Computed values

MgIr₂Sn₂ (#59)
functional: rev-vdW-DF2
calculated energy gap: 0.00 eV

Pt₅Ni₃ (#123), moments aligned ferromagnetically
functional: r2SCAN
calculated energy gap: 0.00 eV

NaLuSe2 (R-3m)
functional: HSE06
calculated energy gap: 2.82 eV

PbSn₂ZnTe₄ (#99), external pressure of 8 GPa
functional: HSE06
calculated energy gap: 0.00 eV

MgMoSe₄ (#13)
functional: TASK
calculated energy gap: 0.00 eV

ZrNb₂Si₃Ge₃ (#5)
functional: rev-vdW-DF2
calculated energy gap: 0.00 eV

TaNb3Co2Si4 (C2)
functional: HSE06
calculated energy gap: 0.00 eV

Cu₃As₂O₈ (#2), uniaxial strain ∥ [100]: -1.5%
functional: HSE06
remark: not the ground state
calculated energy gap: 3.31 eV

Zr₃Nb₂Pt (#65)
functional: r2SCAN
calculated energy gap: 0.00 eV

W₃Si₂ (#127), under biaxial strain of -1% in the (001) plane
functional: HISS+SOC
calculated energy gap: 0.00 eV

BeHgZn2S3Se (Cm)
functional: RS-DDH
calculated energy gap: 2.28 eV

Ca3SiO (Imma), +2% uniaxial strain along [100], other dimensions held
functional: HSEsol
calculated energy gap: 0.51 eV
experiment: unstrained Ca3SiO (Imma): band gap 0.87 eV (powder, diffuse reflectance)

Ba₄Hf₃O₁₀ (#139), uniaxial strain ∥ [001]: -2%
functional: HSE06
calculated energy gap: 5.07 eV

Hf₂Mn₃Ga (#166)
functional: PBEsol
calculated energy gap: 0.00 eV

GdCuOSe (P4/nmm)
functional: PBEsol+SOC
calculated energy gap: 0.93 eV

ordered CdSe₀.₈Te₀.₂ (#160)
functional: PBEsol0
calculated energy gap: 1.43 eV
experiment: CdSe0.8Te0.2 (alloy, P63mc): band gap 1.56 eV (film, optical absorption)

MgBe₃S₃Se (#25), in the CdBe₃S₃Se lattice
functional: HSE06
calculated energy gap: 3.73 eV

In₃GaPAs₃ (#156), under biaxial strain of -0.75% in the (0001) plane
functional: r²SCAN+D4
calculated energy gap: 0.23 eV

AgCuS (Cmcm), -2% biaxial strain in the (001) plane
functional: HSE06
calculated energy gap: 0.59 eV
experiment: unstrained AgCuS (room-temperature orthorhombic (beta), Cmc21): band gap 1.25 eV (powder, 300 K, diffuse reflectance)

LiMgAsO₄ (#82)
functional: HSEsol
calculated energy gap: 5.92 eV

HfCu₄Zn (#216), uniaxial strain ∥ [110]: -1.5%
functional: SCAN
calculated energy gap: 0.00 eV

Ag3CuF8 (R-3m)
functional: PBEsol
calculated energy gap: 0.00 eV

CaPt₃B (#99)
functional: PBEsol
calculated energy gap: 0.00 eV

Mg3CdBeSeTe4 (Cm)
functional: DD-RSH-CAM
calculated energy gap: 2.75 eV